Simulation summary

SiO2 (Cc), -3% uniaxial strain along [100]; PBEsol; calculated lowest direct band-gap energy E_dir 5.599 eV; vs experimental value: unstrained SiO2 (P42/mnm): optical gap = 8.75 eV (single crystal, 290 K, optical absorption threshold)
wurtzite SiGe (P63mc), +1.2% uniaxial strain along [11-20]; PBE0 (remark: doubtful: the step to a band edge, which was taken from another method's bands, may not hold here); calculated lowest direct band-gap energy E_dir 1.643 eV
wurtzite MgTe, -1.5% biaxial strain in the (0001) plane; GW (G₀W₀@PBE); calculated lowest direct band-gap energy E_dir 3.717 eV; vs experimental value: unstrained MgTe (β, wurtzite, P63mc): band gap = 3.49 eV (direct)
AlGaN2 (P3m1); revPBE; calculated lowest direct band-gap energy E_dir 2.718 eV